Computed values

| crystal | symmetry | system | measured | method | remark | workfunction [eV] |
|---|---|---|---|---|---|---|
| FeCo | - | (001) surface slab, approximately 8 Å thick, {110} in cubic notation, with ruthenium replacing the outermost iron | - | DFT (PBEsol) | - | 5.45 |
| NiPtFe2 | No. 47 | (110) slab, film thickness 6.4 Å | - | DFT (PBE) | - | 4.94 |
| h-zirconium ruthenium phosphide | - | (10-10) slab, film thickness 11.1 Å | - | DFT (PBE) | - | 3.54 |
| WTiGe2Si2 | No. 22 | (110) slab, film thickness 8.2 Å | - | optB86b-vdW | - | 4.40 |
| VTiO4 | No. 65 | (100) slab, film thickness 6.4 Å | - | DFT (PBEsol) | - | 5.51 |
| Al2Ba3Si2 | No. 71 | (100) slab, film thickness 6.4 Å | - | DFT (PBEsol) | - | 2.67 |
| ordered Hf0.5Zr0.5Si | - | (010) surface slab, thickness ≈ 11 Å, indices referred to the ordered cell, Ti substituted for the outermost Zr | - | DFT (PBE) | - | 4.18 |
| Bi2SnInAu2 | No. 160 | (11-20) slab, film thickness 7.1 Å | - | DFT (PBE) | - | 4.09 |
| AlCuTi2 | No. 47 | (110) slab, film thickness 4.6 Å | - | DFT (LDA) | doubtful: the cells may differ in a second way, such as a distortion that only some of them made, so their differences needn't come from the stated change | 4.73 |
| molybdenum mononitride | No. 194 | (11-20) slab, film thickness 5.7 Å | MoN (phase not stated): work function = 5.33 eV (capacitor top electrode material) | DFT (LDA) | - | 4.30 |
| hafnium(IV) carbide | - | (001) surface slab, ca. 12 Å thick, outermost hafnium exchanged for tungsten | - | WC | - | 4.09 |
| Mo3NaSe3 | No. 176 | (0001) slab, film thickness 11.2 Å | - | DFT (PBE) | - | 4.51 |
| NbMnAs2 | - | (10-10) surface slab, ca. 9 Å thick, outermost arsenic exchanged for tin | - | DFT (PBEsol) | - | 4.58 |
| MoB4 | Immm | (110) surface, 7.6 Å film | - | DFT (LDA) | - | 5.31 |
| Al4Li9 | No. 12 | (001) slab, film thickness 15.5 Å | - | r2SCAN+D3(BJ) | - | 2.88 |
| SnHfTe3S | No. 6 | freestanding sheet, 2 monolayers | - | LDA+SOC | doubtful | 5.50 |
| GeBi2Te4 | No. 160 | freestanding sheet, 2 monolayers | - | rev-vdW-DF2 | doubtful | 4.46 |
| Ti4ZrHfN6 | No. 12 | (100) slab, film thickness 13.8 Å | - | DFT (r2SCAN) | - | 3.20 |
| CoMnHf2 | No. 123 | (110) slab, film thickness 6.6 Å | - | DFT (LDA) | doubtful | 4.12 |
| SnSi3CGe3 | No. 8 | (010) slab, film thickness 11.4 Å | - | BLYP | - | 3.98 |
| V4ScN5 | No. 123 | (101) slab, film thickness 5.6 Å | - | DFT (PBEsol) | doubtful: the cells may differ in a second way, such as a distortion that only some of them made, so their differences needn't come from the stated change | 3.05 |
| fluorite-type PtAl2 | Fm-3m | (111) surface, 6.8 Å film | - | PW91 | - | 4.15 |
| WTeSe | - | freestanding sheet | - | DFT (PBE) | doubtful | 4.43 |
| dhcp cobalt metal | - | (0001) slab, film thickness 9.9 Å | Co (hcp, P63/mmc): work function = 5.1 eV ((0001) face, 300 K, photoemission) | AM05 | - | 4.72 |
| GeSiCSn | No. 160 | (11-20) slab, film thickness 5.7 Å | - | DFT (PBEsol) | - | 4.84 |
| FeB-type titanium monosilicide | No. 62 | (001) slab, film thickness 5.0 Å | - | RPBE | - | 4.20 |
| ruthenium monoaluminide | - | (110) surface slab, ca. 8 Å thick, outermost aluminum exchanged for tantalum | - | DFT (r2SCAN) | - | 5.03 |
| Cu2TlSe2 | I4/mmm | (100) surface, 3.8 Å film | - | DFT (PBE) | - | 4.85 |
| CrB-type calcium monosilicide | - | (001) slab, film thickness 3.9 Å | - | PBE+rVV10L | - | 2.88 |
| TiTaS2Se2 | No. 12 | freestanding sheet, 2 monolayers | - | PBE+D3(BJ) | - | 5.10 |
| B2 RhSc | No. 221 | (110) slab, film thickness 9.0 Å | - | DFT (r2SCAN) | - | 4.08 |
| Tc | - | (0001) film, about 9 Å thick, with Re for the outermost Tc | - | DFT (PBE) | - | 5.04 |